DFT results

## Al2TeSe4 (space group No. 87), +2% isotropic strain within the (001) plane
PBEsol results
remark: without LO-TO splitting
highest Γ-point phonon frequency: 406 cm⁻¹

## InGeSb (space group R-3m)
PBEsol results
remark: without LO-TO splitting
highest Γ-point phonon frequency: 219 cm⁻¹

## ZrGa2 (space group No. 191), under +1.5% shear between [0001] and [11-20]
LDA results
remark: without LO-TO splitting
highest Γ-point phonon frequency: 310 cm⁻¹

## Ti2SiMoC4 (space group P3m1)
r²SCAN results
remark: without LO-TO splitting
highest Γ-point phonon frequency: 769 cm⁻¹

## monoclinic wolframite scandium niobate
r²SCAN results
remark: without LO-TO splitting
highest Γ-point phonon frequency: 821 cm⁻¹

## SnS2 (space group Fd-3m)
MACE-MPA-0 (machine-learned potential) results
remark: without LO-TO splitting
highest Γ-point phonon frequency: 316 cm⁻¹
experiment: SnS2 (P-3m1): highest zone-centre phonon = 339 cm⁻¹ (single crystal, room-temperature far-infrared reflectivity)

## Cd2Si2PSbAs2 (space group C2), +1% uniaxial strain along [010]
PET-MAD-S 1.6 (machine-learned potential) results
remark: without LO-TO splitting
highest Γ-point phonon frequency: 440 cm⁻¹

## Bi2OS2 (space group P4/nmm), +3% biaxial strain in the (001) plane
rVV10 results
remark: without LO-TO splitting
highest Γ-point phonon frequency: 424 cm⁻¹

## ordered In0.5Al0.5Sb (space group No. 25)
PBEsol results
remark: without LO-TO splitting
highest Γ-point phonon frequency: 316 cm⁻¹

## In4P3Bi (space group No. 215), with the lattice vectors of In4As3Bi
MACE-MPA-0 (machine-learned potential) results
remark: without LO-TO splitting
highest Γ-point phonon frequency: 238 cm⁻¹

## ordered Al0.8Ga0.2P0.2As0.8 (space group No. 160)
GFN1-xTB (tight binding) results
remark: without LO-TO splitting
highest Γ-point phonon frequency: 374 cm⁻¹

## AlInGa2S4Se2 (space group P1), +2.4% uniaxial strain along [010], other dimensions held
MACE-MPA-0 (machine-learned potential) results
remark: without LO-TO splitting
highest Γ-point phonon frequency: 395 cm⁻¹

## NaTl2TaO4 (space group No. 8)
SevenNet-l3i5 (machine-learned potential) results
remark: without LO-TO splitting
highest Γ-point phonon frequency: 795 cm⁻¹

## ScPt2Zn3 (space group No. 191), under biaxial strain of +1% in the (0001) plane, other dimensions fixed
PET-MAD-S 1.6 (machine-learned potential) results
remark: without LO-TO splitting
highest Γ-point phonon frequency: 286 cm⁻¹

## LaPd4Zn (space group No. 65), -1.5% isotropic strain within the (100) plane
PBEsol results
remark: without LO-TO splitting
highest Γ-point phonon frequency: 269 cm⁻¹

## Pd3Si (space group No. 221), with the lattice vectors of Ni3Si
r²SCAN results
remark: without LO-TO splitting
highest Γ-point phonon frequency: 448 cm⁻¹